Simulation summary

PET-OMAD-S (machine-learned potential) predicts that ordered Cd0.2Zn0.8S (space group I-4m2) has a lowest zone-center optical phonon frequency (negative if imaginary) of 51.68 cm⁻¹.
revPBE+D3(BJ) predicts that ordered AlP0.25Sb0.25As0.5 (space group I-4) (+2.4% equibiaxial strain in (001)) has a theoretical band gap of 1.03 eV.
DFT-r2SCAN predicts that YVAl6 (space group Cmmm) (Amm2 site ordering, fraction of unlike pairs = 80%) has a near-Fermi-level density of states (DOS, window half-width ≈ 0.4 eV) of 0.360 states/eV per atom.
PET-OMat-S (machine-learned potential) predicts that Na2CoSnO4 (space group C2/m) has a lowest zone-center optical phonon frequency (negative if imaginary) of 147.0 cm⁻¹.
r²SCAN+D3(BJ)-ATM gives Sn3N4 (space group I-43d) a volume of 14.7 Å3/atom.
r²SCAN+rVV10 predicts that Mg2Hf3O8 (space group P63mc) (remark: doubtful: it includes the strain energy of another functional's geometry) has a formation energy of -3.57 eV per atom.
DFT-r2SCAN predicts that Si5C3Ge2 (space group Imm2) (+2% biaxial strain in the (001) plane) has a maximum first-shell Ge–neighbour separation r_max of 2.338 Å and an out-of-plane strain normal to (001) of -1.573 %.
DFT-PBEsol gives Fe (space group Im-3m) a near-Fermi-level density of states (DOS, window half-width ≈ 0.2 eV) of 0.912 states/eV per atom, a mean magnitude of the group velocity on the Fermi surface of 4.139 10⁵ m/s, a spin polarization ratio near the Fermi energy of 47.35 % and a largest on-site spin moment of 2.183 μB. In experiments on Fe (Im-3m), the ordered moment is 2.2 μB (for Fe, neutron scattering).
DFT-PBEsol predicts that Zr4WSi5 (space group R-3m) (at 2 GPa) (remark: doubtful) has a near-Fermi-level density of states (DOS, window half-width ≈ 0.2 eV) of 0.387 states/eV per atom.
DFT-PBE predicts that CsRbHfF6 (space group P3m1) (+1% uniaxial strain along [11-20]) has a ΔE vs. the undeformed cell of 0.155 meV/atom and an axial stress under uniaxial loading (tensile positive) of 0.249 GPa.
MACE-MPA-0 (machine-learned potential) gives CaSc2ZrO6 (space group P21/c) a VRH shear modulus G of 62.19 GPa and a polycrystalline Young's modulus (Hill) of 156.0 GPa.
PBE+D3(BJ) gives ordered ReS1.5Se0.5 (space group Pm) a volume of 17.8 Å3/atom.
CHGNet 0.3.0 (machine-learned potential) gives BaPbTiSnO6 (space group P42/mmc) (-1.6% [001] uniaxial strain) a volume of 13.5 Å3/atom.
HSE06@PBE gives a sheet of PtZrSSe3 (+0.75% in-plane biaxial strain) (remark: doubtful) an ionization potential (IP) of 5.89 eV.
PET-OMat-S (machine-learned potential) gives Ge2Ga2S5 (space group P-3m1) (remark: doubtful: it includes the strain energy of another functional's geometry) a formation energy of -0.37 eV per atom.
DFT (LDA) predicts that ordered LiTa0.5Nb0.5O3 (space group C2/c) has a directional harmonic mean hole mass ⟨1/mh*⟩⁻¹ of 1.574 m_0.
DFT-PBEsol gives CuInB2C2 (space group P-3m1) (at 3 gigapascals) a unit cell dimension a of 2.779 Å, a unit-cell edge length c of 8.847 Å, a theoretical density of 6.286 g/cc, an average nearest-neighbor distance ⟨dNN⟩ of 1.931 Å and a ⟨dNN⟩ (Cu site, 18-fold coordination) of 2.521 Å.
DFT-PBE gives ZnAl2Se4 (space group I-4) a lowest zone-center optical phonon frequency (negative if imaginary) of 80.38 cm⁻¹.
DFT (LDA) gives Ni (space group I4/mmm) (at 2 gigapascals) a change in cell volume of -0.790 %.
BLYP predicts that Co3Cu (space group P-6m2) (remark: doubtful: it includes the strain energy of another functional's geometry) has a formation energy of 0.14 eV per atom.
MACE-MPA-0 (machine-learned potential) gives zinc-blende HgTe (+1.6% [110] uniaxial strain) (remark: without LO-TO splitting) a maximum zone-center phonon frequency (no LO-TO splitting) of 97 cm⁻¹. In the lab, HgTe (zinc blende, F-43m) shows a highest zone-centre phonon of 116 cm⁻¹ (film, 1.5 K, resonant Raman scattering).
DFT-PBE predicts that a sheet of NbSSe has a near-Fermi-level density of states (DOS, window half-width ≈ 0.2 eV) of 0.939 states/eV per atom.
DFT-PBEsol predicts that TiMo3C4 (space group C2/m) (-0.5% equibiaxial strain in (001)) has a volume of 10.0 Å3/atom.
DFT-PBE gives Li2Hf2O5 (space group P4/mmm) a volume of 13.6 Å3/atom.
DFT-PBEsol predicts that Si2CGe (space group I-42d) (-0.75% biaxial strain in the (100) plane) has a theoretical band gap of 0.32 eV.
DFT-PBE predicts that ordered Ga1.5Al0.5O3 (space group Cm) (+1.5% [001] uniaxial strain, lateral dimensions fixed) has a theoretical minimum direct band gap of 2.489 eV. Experiment gives Ga1.5Al0.5O3 (alloy, monoclinic beta, C2/m) a band gap of 5.15 eV (film, XPS energy loss onset).
DFT-r2SCAN predicts that Zn2SiO4 (space group I-42d) (+1.5% biaxial (001) strain at constant perpendicular cell length) has a conduction-band effective mass of 0.35 m_0.
DFT-PBEsol gives ZrNbB4 (space group P6/mmm) a volume of 9.6 Å3/atom.
DFT-PBE gives LaScY2O6 (space group R3) (remark: doubtful) a conduction-band effective mass of 0.77 m_0.
PBE0@PBE predicts that a sheet of ZrS2 has a theoretical minimum direct band gap of 3.548 eV.
PET-OMat-S (machine-learned potential) predicts that Ba2Ni2OS2F2 (space group I4/mmm) has a volume of 18.0 Å3/atom.
PBE+D3(BJ) predicts that CsBr (space group Fm-3m) (on the lattice of CsCl) has a conduction-band effective mass of 0.36 m_0.